Calculated properties

- wurtzite BN, under 9 GPa pressure: PW91 volume 5.8 Å³/atom; vs expt.: BN (F-43m) at ambient pressure: volume 5.91 Å³/atom (diffraction)